Computed values

crystal  symmetry  system  method  remark  result  experiment
Nb1 O6 Sn1 Sr2  #123  -  PBE  -  D(E) averaged from about 0.2 eV below to about 0.2 eV above E$_{F}$ 0.396 states/eV per atom  -
InCu3O2  R-3m  +3.6% biaxial strain in the (0001) plane, other dimensions held  PBEsol  doubtful  D(E) averaged from about 0.2 eV below to about 0.2 eV above E$_{F}$ 0.040 states/eV per atom  -
C2 N2 Nb3 Ta1  #25  +1.5% biaxial strain in the (001) plane, other dimensions held  PBEsol  -  D(E) averaged from about 0.2 eV below to about 0.2 eV above E$_{F}$ 0.558 states/eV per atom; strain energy per atom 11.92 meV atom⁻¹; average of the two in-plane principal stresses (tension taken as positive) 11.50 GPa  -
AlWCo6  P4/mmm  -  PBEsol  -  D(E) averaged from about 0.2 eV below to about 0.2 eV above E$_{F}$ 1.141 states/eV per atom; degree of spin polarisation around E$_{F}$ -22.57 %; maximum spin magnetic moment on a single atom 0.463 μB  -
Ni1 Pd2 Pt1 Si4  #6  +1.5% biaxial strain in the (001) plane  r2SCAN  -  D(E) averaged from about 0.2 eV below to about 0.2 eV above E$_{F}$ 0.258 states/eV per atom  -
Ge1 Ir1 Ni1 Si1  #6  -1.5% biaxial strain in the (001) plane  PBEsol  -  D(E) averaged from about 0.2 eV below to about 0.2 eV above E$_{F}$ 0.341 states/eV per atom; strain energy per atom 6.015 meV atom⁻¹; average of the two in-plane principal stresses (tension taken as positive) -4.655 GPa  -
Nb1 O6 Sr2 Ti1  #123  -  PBE  -  D(E) averaged from about 0.2 eV below to about 0.2 eV above E$_{F}$ 0.193 states/eV per atom  -
HfZr2TaSi4  Pmmm  -  PBE  -  D(E) averaged from about 0.2 eV below to about 0.2 eV above E$_{F}$ 0.494 states/eV per atom  -
marcasite FeTe2  Pnnm  -3% uniaxial strain along [010]  PBEsol  -  D(E) averaged from about 0.2 eV below to about 0.2 eV above E$_{F}$ 0.129 states/eV per atom  -
Mo1 Nb1 Si4 Ti1 V1  #25  -1.2% biaxial strain in the (010) plane  LDA  -  D(E) averaged from about 0.2 eV below to about 0.2 eV above E$_{F}$ 0.514 states/eV per atom; strain energy per atom 2.909 meV atom⁻¹; average of the two in-plane principal stresses (tension taken as positive) -2.853 GPa  -
P1 Te2 Ti1 Zr1  -  two-dimensional structure, +4.8% uniaxial strain in its plane, at right angles to a shortest lattice vector  rSCAN  -  D(E) averaged from about 0.2 eV below to about 0.2 eV above E$_{F}$ 0.405 states/eV per atom  -
C1 S1 Ta2  #166  -3.6% biaxial strain in the (10-10) plane, other dimensions held  PBEsol  -  D(E) averaged from about 0.2 eV below to about 0.2 eV above E$_{F}$ 0.311 states/eV per atom; average Fermi velocity 6.178 10⁵ m/s; strain energy per atom 66.16 meV atom⁻¹; average of the two in-plane principal stresses (tension taken as positive) -23.84 GPa  -
N2 Sr1 Zn2  #10  -0.8% uniaxial strain along [100]  LAK  -  D(E) averaged from about 0.2 eV below to about 0.2 eV above E$_{F}$ 0.152 states/eV per atom  -
Al2 Cu2 Ga1  #156  at 8 GPa  PBEsol  -  D(E) averaged from about 0.2 eV below to about 0.2 eV above E$_{F}$ 0.257 states/eV per atom  -
Au1 Cu2 In2  #156  +1% biaxial strain in the (10-10) plane  r2SCAN  -  D(E) averaged from about 0.2 eV below to about 0.2 eV above E$_{F}$ 0.241 states/eV per atom  -
Mo2 Si6 V1  #69  -  PBE  -  D(E) averaged from about 0.2 eV below to about 0.2 eV above E$_{F}$ 0.353 states/eV per atom  -
Co5Cu  P-62m  +1.2% uniaxial strain along [1-100]  WC  -  D(E) averaged from about 0.2 eV below to about 0.2 eV above E$_{F}$ 0.740 states/eV per atom; degree of spin polarisation around E$_{F}$ -57.83 %; maximum spin magnetic moment on a single atom 1.646 μB  -
hcp Zn  P63/mmc  -  vdW-DF2  -  D(E) averaged from about 0.2 eV below to about 0.2 eV above E$_{F}$ 0.236 states/eV per atom; average Fermi velocity 12.61 10⁵ m/s; Drude plasma energy ħω_p averaged over directions 9.042 eV; in-plane Drude plasma frequency 8.642 eV; ħω_p,c 9.792 eV; orientation-averaged ρλ product 8.696 10⁻¹⁶ Ω m²  plasma energy 10 eV, plasma energy 10.01 eV
MnN  Fm-3m  -  AM05  not the ground state  D(E) averaged from about 0.2 eV below to about 0.2 eV above E$_{F}$ 0.604 states/eV per atom; average Fermi velocity 5.108 10⁵ m/s; degree of spin polarisation around E$_{F}$ -15.40 %; maximum spin magnetic moment on a single atom 2.520 μB  MnN (theta-MnN, tetragonally distorted NaCl type, I4/mmm): ordered moment 3.3 μB (for Mn, 300 K, neutron powder diffraction)
Co1 Mn2 Ru1  #47  on the lattice of Mn2FeCo  PBE  -  D(E) averaged from about 0.2 eV below to about 0.2 eV above E$_{F}$ 1.645 states/eV per atom; average Fermi velocity 2.627 10⁵ m/s; degree of spin polarisation around E$_{F}$ 2.12 %; maximum spin magnetic moment on a single atom 1.520 μB  -
Hf1 N4 Zr3  #166  -  PBEsol  -  D(E) averaged from about 0.2 eV below to about 0.2 eV above E$_{F}$ 0.297 states/eV per atom  -
orthorhombic nickel monosilicide  #62  +2.4% biaxial strain in the (001) plane  WC  -  D(E) averaged from about 0.2 eV below to about 0.2 eV above E$_{F}$ 0.260 states/eV per atom  -
boron arsenide (BAs)  #194  -  PBEsol  -  D(E) averaged from about 0.2 eV below to about 0.2 eV above E$_{F}$ 0.315 states/eV per atom; average Fermi velocity 11.10 10⁵ m/s  -
Fe1 Pt1 Si4  #166  -  PBE  -  D(E) averaged from about 0.2 eV below to about 0.2 eV above E$_{F}$ 0.414 states/eV per atom  -
Ge1 Hg1 Li4 O4  #12  at 6 GPa  PBE  -  D(E) averaged from about 0.2 eV below to about 0.2 eV above E$_{F}$ 0.157 states/eV per atom  -
hexagonal vanadium disilicide  -  -4.5% biaxial strain in the (10-10) plane  PBE  -  D(E) averaged from about 0.2 eV below to about 0.2 eV above E$_{F}$ 0.508 states/eV per atom; strain energy per atom 81.73 meV atom⁻¹; average of the two in-plane principal stresses (tension taken as positive) -24.55 GPa  -
C3 Ta2 V1  #139  -  r2SCAN  -  D(E) averaged from about 0.2 eV below to about 0.2 eV above E$_{F}$ 0.379 states/eV per atom  -
B2 C1 Si1 Zn1  #31  +1.2% uniaxial strain along [100]  PBEsol  -  D(E) averaged from about 0.2 eV below to about 0.2 eV above E$_{F}$ 0.109 states/eV per atom; strain energy per atom 1.462 meV atom⁻¹; applied uniaxial stress (σ > 0 for tension) 2.781 GPa  -
Hf1 Si4 V1 W2  #25  on the lattice of HfTiW2Si4  r2SCAN  -  D(E) averaged from about 0.2 eV below to about 0.2 eV above E$_{F}$ 0.522 states/eV per atom  -
Ga2BiI  P-6m2  -  r2SCAN+rVV10  -  D(E) averaged from about 0.2 eV below to about 0.2 eV above E$_{F}$ 0.234 states/eV per atom  -
Br2 Mo1 N2 W1  #187  at 15 GPa  LDA  -  D(E) averaged from about 0.2 eV below to about 0.2 eV above E$_{F}$ 0.561 states/eV per atom  -
Co3 Ge1 Ni1 Si3  #6  -  PBEsol  -  D(E) averaged from about 0.2 eV below to about 0.2 eV above E$_{F}$ 0.415 states/eV per atom  -